| Compound | Space group | Case | Method | Remark | Cell volume per atom [Å³ per atom] | experimental value |
|---|---|---|---|---|---|---|
| ScBi2TiO6 | R3 | - | PBE | - | 13 | - |
| YGePI2 | P-6m2, No. 187 | at 6 GPa | rVV10 | - | 33 | - |
| ordered Ti0.5Zr0.5N | P4/mmm, No. 123 | - | r²SCAN | - | 11 | - |
| CoCuZn4Hg4 | Cmm2, No. 35 | -2.4% uniaxial strain along [100] | PBE | - | 21 | - |
| RuCu | C2/m, No. 12 | - | MACE-MPA-0 (machine-learned potential) | - | 13 | - |
| wurtzite CuCl | P6_3mc, No. 186 | +1% biaxial strain in the (0001) plane | PBE | - | 20 | unstrained CuCl (P63mc): volume = 21.25 Å³/atom (diffraction) |
| Rb2WI6 | Fm-3m, No. 225 | - | PBEsol | - | 39 | - |
| HfTiVN3 | I4mm | - | PET-OMat-S (machine-learned potential) | - | 10 | - |
| c-HfO2 | - | - | r²SCAN | doubtful | 11 | volume = 11.15 Å³/atom (diffraction) |
| GeBiSbS4 | I-4m2, No. 119 | at 8 GPa | LDA | - | 21 | - |
| Cd2Zn3SeTe4 | R3m, No. 160 | at 0.5 GPa | rev-vdW-DF2 | doubtful: the cell isn't fully relaxed | 30 | - |
| TiNbCAs | R3m, No. 160 | - | PBE | - | 14 | - |
| TaVSe5 | P2/m, No. 10 | - | PBEsol | - | 27 | - |
| LiInSe2 | Pna21 | -3% biaxial strain in the (010) plane | PBEsol | - | 25 | - |
| Ge2ZrTiO6 | P4/mmm | - | PBEsol | - | 13 | - |
| Cu5NiSn2 | Pmm2, No. 25 | - | BLYP | - | 15 | - |